DFT results

formula, space group, case, functional, remark, result, measured
Li3TaO4, C2/m, -, PBEsol, -, average volume per atom 9 Å^3/atom, Li3TaO4 (C2/c): volume 9.39 Å³/atom (diffraction)
Ag2 Co1 Rh1 Te8, "C2/m, #12", -, r²SCAN+rVV10, -, calculated VBM–CBM gap 0.0 eV, -
Al1 N1, "P42/mnm, #136", -, HLE17, -, calculated minimum vertical band gap 4.628 eV, "Al1 N1 (F-43m): smallest direct gap 5.93 eV (film, spectroscopic ellipsometry)"
Ge1 Si2, "I-4m2, #119", "ε_[001] = +2.4%, uniaxial", Tersoff (force field), -, average volume per atom 21 Å^3/atom, -
Ge1 Mn2 Pt1, "P4/mmm, #123", -, PBEsol, -, magnetic moment 1.2 Bohr magnetons per atom, -
B2 FeSi, -, biaxially strained by +1% in the (111) plane, r2SCAN, -, lowest zone-centre optic mode frequency (negative when imaginary) 313.7 cm⁻¹, -
Be1 Se1 Te3 Zn3, "R3m, #160", -, PET-MAD-S 1.6+D3(BJ) (machine-learned potential), -, average volume per atom 25 Å^3/atom, -
Mo3TiC4, Cmmm, -, r2SCAN, -, density of states within about 0.2 eV of the Fermi energy 0.494 states/eV per atom, -
Ge3 Si1 Ta4 Ti4, "Amm2, #38", -, PBEsol, -, density of states within about 0.4 eV of the Fermi energy 0.614 states/eV per atom, -
MoPAs, C2/m, -, r2SCAN, -, lowest zone-centre optic mode frequency (negative when imaginary) 147.8 cm⁻¹, -
Cs2Al2As2S, C2/m, -, r2SCAN, -, lowest zone-centre optic mode frequency (negative when imaginary) 50.48 cm⁻¹, -
ordered In0.75Al0.25Sb, "Pmm2, #25", -, evGW@r²SCAN, -, calculated VBM–CBM gap 0.8 eV, -
Ag1 Cs1 H3, "I4/mmm, #139", -, r2SCAN, -, ΔHf 0.0 eV atom⁻¹, -
C1 Ni2, "Pnnm, #58", -, PBEsol, -, density of states within about 0.2 eV of the Fermi energy 0.241 states/eV per atom, -
Cl1 La1 O4 Sb2, "P4/mmm, #123", -, PBEsol, -, calculated VBM–CBM gap 0.5 eV, -
S1 Se3 Ti1 Zr1, "P3m1, #156", in the unit cell of TiPtSSe3, LDA, -, density of states within about 0.2 eV of the Fermi energy 0.223 states/eV per atom, -
Zn2SnSiP4, I-4, -, HSE06, -, calculated minimum vertical band gap 2.186 eV, -
ZrMoN, P31m, -, PBEsol, -, room-temperature resistivity 36 uOhm cm, -
Ga1 P1 S1 Se3, "P1, #1", -, HSE06, -, lowest zone-centre optic mode frequency (negative when imaginary) 57.13 cm⁻¹, -
Ru1 Ti1, "P4/mmm, #123", -, r2SCAN, -, average volume per atom 14 Å^3/atom, Ru1 Ti1 (Pm-3m): volume 14.42 Å³/atom (diffraction)
LT-ZrMo2O8, -, biaxially strained by +1.6% in the (001) plane, r²SCAN+D3(BJ)-ATM, -, calculated VBM–CBM gap 3.7 eV, -
ordered MgS0.6Te0.4, "Imm2, #44", -, PET-MAD-S 1.6 (machine-learned potential), -, K0 47 GPa, -
orthorhombic tridymite (SiO2), "C2221, #20", P = 3 GPa, HSE06, -, unit-cell parameter a 4.740 Å; unit cell dimension b 8.685 Å; unit-cell parameter c 7.958 Å; ρ 2.436 g/cm3; average nearest-neighbor distance 1.602 Å; shortest center-to-vertex distance in the O coordination polyhedron 1.595 Å, "SiO2 (C2221): a = 5.034, b = 8.755, c = 8.212 Å (diffraction, on the paper's own axes); SiO2 (α-tridymite, C2221) at ambient pressure: density 2.26 g/cm³ (natural mineral)"
Al2 As1 Ga2 N3, "Cm, #8", -, r2SCAN, -, density of states within about 0.2 eV of the Fermi energy 0.063 states/eV per atom, -
In5ScN6, P31m, -, revTPSS, doubtful: it includes the strain energy of another functional's geometry, ΔHf -0.2 eV atom⁻¹, -
Ta2Se, P4/nmm, -, HSE06+D3(BJ), without LO-TO splitting, highest optical phonon frequency at Γ 234 cm⁻¹, -
Au2 S1 Sn1 Te3 Zn1, "Cm, #8", -, PBEsol, -, average volume per atom 28 Å^3/atom, -
As4 Ca1 Mg5, "P-3m1, #164", -, PET-MAD-S 1.6 (machine-learned potential), -, K0 54 GPa, -
B4 Co3 Ir3 Sc2, "Cmmm, #65", -, AM05, -, average volume per atom 11 Å^3/atom, -
Al2 La1 Pt3, "P6/mmm, #191", applied [0001]–[11-20] shear of +6.75%, HSE06, -, density of states within about 0.2 eV of the Fermi energy 0.300 states/eV per atom; strain energy per atom 19.45 meV/atom; shear stress σs 5.024 GPa, -
Ag3 Zn1, "Pm-3m, #221", -, PET-MAD-S 1.6 (machine-learned potential), without LO-TO splitting, highest optical phonon frequency at Γ 164 cm⁻¹, -
Cs1 La1 Te3 Zn1, "Cmcm, #63", -, r2SCAN, -, average volume per atom 40 Å^3/atom, "volume 37.97 Å³/atom (153 K, diffraction)"